Computed values

## Sc2VAlN in P4/mmm, no. 123
v2-sregTM results
magnetic moment: 0.2 μB per atom

## MgMn2O3 in Immm, on the lattice of MgCu2O3
LDA results
magnetic moment: 1.6 μB per atom

## CdGdPtGe2 in F222
PBEsol results
magnetic moment: 1.4 μB per atom

## Sr2CrWO6 double perovskite in I4/m, no. 87
HSE06 results
magnetic moment: 0.2 μB per atom

## MnFeZn4 in P4/mmm, no. 123
HSEsol results
magnetic moment: 1.1 μB per atom

## VPt3 in Pm-3m, +1% uniaxial strain along [111]
r2SCAN results
remark: doubtful
magnetic moment: 0.3 μB per atom
experiment: unstrained VPt3 (Cu3Au type, Pm-3m): saturation moment per atom 0.0253 μB (atomically ordered)

## GdScO2 in R-3m, at 12 GPa
HSE06 results
magnetic moment: 1.8 μB per atom

## CoCu2Ag2 in P3m1, no. 156, external pressure of 16 GPa
HISS results
magnetic moment: 0.4 μB per atom

## Mn3Fe2NiAl6 in Cmmm, no. 65
LDA results
magnetic moment: 0.5 μB per atom

## Co4AlIn2Ge in Pmmm, no. 47, +4.5% equibiaxial strain in (001)
PBEsol+SOC results
magnetic moment: 0.2 μB per atom

## Ni3Co4Ge2 in P-3m1, no. 164
PBEsol+SOC results
magnetic moment: 0.5 μB per atom

## Co8Sn in I4/mmm, no. 139
r2SCAN+rVV10 results
magnetic moment: 1.6 μB per atom

## tau-manganese aluminum, -1.6% equibiaxial strain in (110)
r2SCAN+SOC results
magnetic moment: 1.3 μB per atom

## CaMn2Bi2 in I4/mmm, no. 139, external pressure of 0.5 GPa
PBEsol results
magnetic moment: 0.0 μB per atom

## VFeCoSi in F-43m
PBEsol results
magnetic moment: 0.5 μB per atom
experiment: VFeCoSi (alloy, Fm-3m): saturation moment per atom 0.525 μB (film, 10 K, saturation magnetisation)

## Ag2NiSnS4 in Fmm2, no. 42
r2SCAN results
magnetic moment: 0.0 μB per atom

## BaMnWO6 in P312, -1% uniaxial strain along [11-20]
PBEsol results
magnetic moment: 0.3 μB per atom

## BaMnNiAs2 in F222, no. 22
vdW-DF-cx results
magnetic moment: 0.6 μB per atom

## Lu2CrAuC in P4/mmm, no. 123, external pressure of 4 GPa
r2SCAN results
magnetic moment: 0.5 μB per atom

## Gd2O3 in C2/m, on the lattice of In2O3
PBEsol results
magnetic moment: 2.8 μB per atom

## half-Heusler MnCoTe, uniaxially strained by -1.5% along [111]
r2SCAN results
magnetic moment: 1.3 μB per atom

## Sr2AlFeO6 in Fm-3m, no. 225
r2SCAN results
remark: not the ground state
magnetic moment: 0.3 μB per atom

## NiC2N2SeS in Cm, +3% uniaxial strain along [010], other dimensions held
LDA results
magnetic moment: 0.3 μB per atom

## dimanganese arsenide (Mn2As) in P4/nmm, no. 129, uniaxially strained by +3% along [100]
HSE06 results
magnetic moment: 3.0 μB per atom